Computed values

Calculations on NaErO2 (I41/amd) with PBEsol yield a formation energy of -2.70 eV per atom.
Calculations on vysotskite (PdS) (P42/m) (+2.4% uniaxial strain along [100]) with r2SCAN yield an atomic volume of 17.5 Å³/atom. Experimentally, unstrained PdS (P42/m) has a volume of 17.08 Å³/atom (diffraction).
With PBEsol, we obtain for Zr2Pd2InP (I-42d) (remark: doubtful) a reciprocal of the direction-averaged inverse hole effective mass of 0.488 mₑ.
Calculations on V2TiSi2C5 (P3m1) with PBEsol yield a formation energy of 0.04 eV per atom.
With HSE06+D3(BJ), we obtain for HfZrTaS6 (Cm) a mean density of states in a window of roughly ±0.2 eV centred on EF of 0.222 states/eV per atom.
Calculations on OsHBr2Cl4 (C2/m) (biaxial ε∥ = -3%, (100) plane) with rev-vdW-DF2 yield a highest spin magnetic moment among all atomic sites of 1.822 Bohr magnetons, an E_strain of 5.931 meV per atom and a mean biaxial stress (tension positive) of -1.273 GPa.
Calculations on LiH2I (P21/m) (-0.75% biaxial strain in the (001) plane) with PET-MAD-S 1.6+D3(BJ) (machine-learned potential) yield an E_strain of 0.276 meV per atom and a mean biaxial stress (tension positive) of -0.318 GPa.
With PBEsol, we obtain for Ba2YLuAu2Te6 (C2/m) a reciprocal of the direction-averaged inverse hole effective mass of 0.242 mₑ.
With G0W0+BSE, we obtain for SrTi3O7 (P21/m) a lowest direct exciton binding energy of 0.623 eV and a refractive index at 589 nm including excitonic effects of 2.182.
With PBEsol, we obtain for MgSn2As2 (R-3m) a mean density of states in a window of roughly ±0.2 eV centred on EF of 0.264 states/eV per atom, a polycrystalline shear modulus in the Voigt-Reuss-Hill approximation of 28.99 GPa, a VRH Young's modulus of 73.81 GPa, a second-order elastic constant C11 of 99.97 GPa, a second-order elastic constant C12 of 38.95 GPa and a second-order elastic constant C13 of 35.80 GPa.
With PBEsol, we obtain for AlYAg2 (Fm-3m) a second-order elastic constant C44 of 25.92 GPa, a νH of 0.398, a longitudinal wave speed cL in a polycrystal of 4.128 km s⁻¹, a vt (polycrystal) of 1.700 km s⁻¹ and a Debye temperature (elastic) of 214.2 K.
Calculations on HfNi8 (I4/mmm) with MACE-MPA-0 (machine-learned potential) yield an atomic volume of 11.8 Å³/atom.
Calculations on HfNi4Zn2Ge (P4/mmm) with vdW-DF2 yield an atomic volume of 14.4 Å³/atom.
With r2SCAN, we obtain for IrAg2Ni (I4/mmm) a mean carrier speed at the Fermi energy of 2.332 10⁵ m/s, a spin polarization P close to the Fermi level of -69.98 % and a highest spin magnetic moment among all atomic sites of 0.796 Bohr magnetons.
Calculations on Cs3MnO4 (I-42m) with mTASK yield a highest spin magnetic moment among all atomic sites of 1.999 Bohr magnetons.
With r2SCAN, we obtain for Zn3Hg5Se4Te4 (P3m1) (Cm site ordering, fraction of unlike pairs = 50%) a formation energy of -0.37 eV per atom.